First-principles data

* LaYIn2O6 (space group P3m1), at 3 GPa: r²SCAN calculated lowest direct bandgap 2.189 eV
* Sc2GeSiO7 (space group Cm): GGA-PBEsol calculated lowest direct bandgap 4.647 eV
* orthorhombic W2MoO9 (space group Cmmm), +0.75% uniaxial strain along [010]: GGA-PBE calculated lowest direct bandgap 0.994 eV
* MgCd5Se3Te3 (space group P3m1): HSE06@PBE calculated lowest direct bandgap 1.043 eV
* cubic BaSnHfTiO6 (space group F-43m): HSE calculated lowest direct bandgap 3.847 eV
* rhombohedral IGZO (space group R3m): HSE calculated lowest direct bandgap 2.758 eV; vs observed: InGaZnO4 (R-3m): band gap 3.5 eV (single crystal)
* trigonal GaAl2Sb3 (space group P3m1): LAK calculated lowest direct bandgap 0.856 eV
* cubic perovskite rubidium lead iodide, on the lattice of CsPbI3: MS2 calculated lowest direct bandgap 1.340 eV
* hexagonal InGaO3 (space group P63/mmc), at 3 GPa: GGA-PBE calculated lowest direct bandgap 1.972 eV; vs observed: InGaO3 (β-Ga2O3 type, C2/m) at ambient pressure: band gap 3.3 eV (approximate)
* In4TeSeS2 (space group P3m1): DFT-LDA (remark: doubtful: the gap is so narrow that the bands may be crossed or inverted) calculated lowest direct bandgap 0.056 eV
* 3R-silver indium oxide: HSE06@PBE calculated lowest direct bandgap 2.546 eV; vs observed: smallest direct gap 3.0 eV (3-layer polytype, powder, diffuse reflectance)
* rhombohedral BiAl3O6 (space group R3): PW91 calculated lowest direct bandgap 2.835 eV
* orthorhombic ordered Sn0.5Ge0.5Se (space group Pmc21), -1.5% biaxial strain in the (001) plane: HSE06@PBE calculated lowest direct bandgap 1.228 eV
* W3S4Se2, 2D slab, +4.5% biaxial strain in its plane: HSE calculated lowest direct bandgap 1.794 eV
* monoclinic ordered Ge1.5Si1.5N4 (space group Cc), -1% biaxial strain in the (100) plane: GGA-PBE calculated lowest direct bandgap 3.197 eV
* tin dioxide, 2D slab, +2% uniaxial strain in its plane, at right angles to a shortest lattice vector, other dimensions held: GGA-PBE calculated lowest direct bandgap 2.969 eV